{"compound": "strontium diazide", "space_group": "Fddd, no. 70", "method": "revPBE+D3", "electronic part of the relative permittivity (ε_el)": 2.89}
{"compound": "chalcopyrite CdGeP2", "space_group": "I-42d", "experiment": "electronic permittivity = 9.85 (chalcopyrite)", "method": "RPBE", "electronic part of the relative permittivity (ε_el)": 12.9}
{"compound": "α-nitrate of potash", "space_group": "Pnma, no. 62", "system": "after r2SCAN+rVV10 structural relaxation", "method": "r²SCAN", "electronic part of the relative permittivity (ε_el)": 2.12}
{"compound": "ilmenite-type magnesium titanium trioxide", "method": "PBE+D3", "electronic part of the relative permittivity (ε_el)": 4.72}
{"compound": "calcite calcium carbonate", "experiment": "electronic permittivity = 2.683 (calcite, in the basal plane, extrapolated from visible refractive index, refractive index dispersion)", "method": "B3LYP", "electronic part of the relative permittivity (ε_el)": 2.52}
{"compound": "chalcopyrite ZnSiP2", "space_group": "I-42d", "system": "on the r2SCAN structure", "experiment": "electronic permittivity = 9.68 (along c, 300 K, infrared reflectivity)", "method": "r2SCAN with independent particles and G0W0's gap", "electronic part of the relative permittivity (ε_el)": 8.83}
{"compound": "BaZnF4", "space_group": "Cmc21", "method": "GGA-PBE", "electronic part of the relative permittivity (ε_el)": 2.48}
{"compound": "rutile manganous fluoride", "experiment": "electronic permittivity = 2.25 (rutile, single crystal, along c, infrared reflectivity)", "method": "RPBE", "electronic part of the relative permittivity (ε_el)": 2.68}
{"compound": "chalcopyrite zinc germanium diphosphide", "space_group": "I-42d, no. 122", "experiment": "electronic permittivity = 10.07 (chalcopyrite)", "method": "HSE", "electronic part of the relative permittivity (ε_el)": 9.63}
{"compound": "(NH4)6Sb4(SO4)3F12", "space_group": "P3, no. 143", "method": "PBE0", "remark": "it relaxed far from the starting structure", "electronic part of the relative permittivity (ε_el)": 2.35}
{"compound": "Sr5Nb4O15", "space_group": "P-3c1, no. 165", "method": "r2SCANh", "electronic part of the relative permittivity (ε_el)": 4.28}
{"compound": "hexagonal cadmium(II) selenide", "system": "after r2SCAN+rVV10 structural relaxation", "experiment": "electronic permittivity = 6.2", "method": "r2SCAN with spin-orbit coupling", "remark": "by independent particles and with the shift to HSE06's gap", "electronic part of the relative permittivity (ε_el)": 6.06}
{"compound": "KClO4", "space_group": "Pnma", "method": "r²SCAN", "electronic part of the relative permittivity (ε_el)": 2.20}
{"compound": "chalcopyrite cadmium silicon diarsenide", "system": "at the r2SCAN geometry", "experiment": "electronic permittivity = 11.6 (in the basal plane)", "method": "r2SCAN with independent particles and G0W0's gap", "electronic part of the relative permittivity (ε_el)": 10.6}
{"compound": "monoclinic dilithium carbonate", "method": "GGA-PBEsol", "electronic part of the relative permittivity (ε_el)": 2.44}
{"compound": "tellurantimony (diantimony tritelluride)", "system": "after r2SCAN+rVV10 structural relaxation", "experiment": "electronic permittivity = 51 (in the basal plane, 300 K, infrared reflectance)", "method": "r²SCAN", "remark": "on the structure from r²SCAN+rVV10", "electronic part of the relative permittivity (ε_el)": 38.2}